alpha-gallium was studied in PBEsol, where its maximum first-shell bond length around gallium equals 2.771 Å.
α-titanium (space group P63/mmc) (at p = 10 GPa) was studied in LDA, where its volume equals 15.1 Å³ per atom. Measurements on Ti (P63/mmc) at ambient pressure find a volume of 17.66 Å³/atom (diffraction).
Ag1 Br4 Rb3 (space group Pm-3m) was studied in PBEsol, where its elastic Debye temperature θD equals 140.7 K.
Within PET-OMat-S+D3(BJ) (machine-learned potential), Be1 Se1 Te1 Zn1 (space group P3m1) (-1.5% biaxial strain parallel to (0001)) is found to have a volume of 21.7 Å³ per atom.